* triiron silicide (Fm-3m), P = 10 GPa: PET-OMat-S (machine-learned potential) volume 10.4 Å³ per atom; vs expt.: Fe3Si (Fm-3m) at ambient pressure: volume = 11.24 Å³/atom (diffraction)
* Hg3SSeTe (P3m1): GGA-PBE lowest optical phonon at the zone centre (negative if imaginary) 18.16 cm⁻¹
* Mg3SeTe2 (Imm2), +1.5% biaxial strain in the (010) plane: GGA-PBEsol energy relative to the unstrained cell 2.634 meV/atom, mean in-plane stress, positive in tension 0.935 GPa
* In3Sn2 (Fmmm), +0.8% biaxial strain in the (001) plane: GGA-PBEsol longest distance from Sn to its first shell of neighbours 3.446 Å, strain normal to the (001) plane -1.136 %
* NbTi3O8 (Pmm2), -2.4% biaxial strain in the (010) plane: GGA-PBE volume 17.4 Å³ per atom
* fluorite hafnium(IV) oxide: TPSS hole mass (harmonic mean over directions) 0.719 m_e
* PbSrNb2O6 (P4/mmm): r²SCAN formation energy -2.68 eV per atom
* hcp In (P63/mmc): GGA-PBEsol elastic Debye temperature 85.32 K; vs expt.: In (I4/mmm): Debye temperature = 112 K (calorimetric, low-temperature limit)
* LiBiO3 (R-3): r²SCAN lowest optical phonon at the zone centre (negative if imaginary) 90.76 cm⁻¹, mean electronic relative permittivity 4.476, long-wavelength refractive index (mean over directions) 2.116
* InGaAl2O6 (R3), uniaxially strained by -1.6% along [0001]: SevenNet-l3i5 (machine-learned potential) volume 10.0 Å³ per atom
* NbW2MoSi8 (P2/m), ε_biax = +2.25% in the (010) plane: LDA lattice constant a 6.550 Å, lattice constant b 3.147 Å, lattice constant c 8.699 Å, density 7.808 g/cm³, mean distance to the nearest neighbour 2.624 Å, shortest distance from Mo to its first shell of neighbours 2.619 Å
* rhombohedral B13N2: r²SCAN volume 7.2 Å³ per atom; vs expt.: volume = 7.00 Å³/atom (297 K, diffraction)
* Hf2Pd (I4/mmm): PET-OMat-S (machine-learned potential) (remark: without LO-TO splitting) highest zone-center phonon 163 cm⁻¹
* W2GeSi3 (Cmmm), -3% uniaxial strain along [100], other dimensions held: GGA-PBEsol lowest optical phonon at the zone centre (negative if imaginary) 125.0 cm⁻¹
* CsRbSiBrI5 (Imm2), ε_biax = +0.8% in the (001) plane: r²SCAN electron effective mass 0.34 electron masses
* austenite (elemental iron): GGA-PBE (remark: not the ground state) mean Fermi velocity 3.669 10⁵ m/s, spin polarisation near the Fermi level 16.53 %, largest spin moment on one atom 1.078 μB, shear modulus (Hill average) 141.4 GPa, Young's modulus (Hill average) 347.0 GPa, elastic constant C11 338.3 GPa; vs expt.: ordered moment = 0.7 μB (fcc, for Fe, metastable fcc phase), Young's modulus = 120 GPa (austenite (fcc), 1185 K, dynamic technique), C11 = 154 GPa (fcc, 1428 K); Fe (bcc, Im-3m): shear modulus = 83 GPa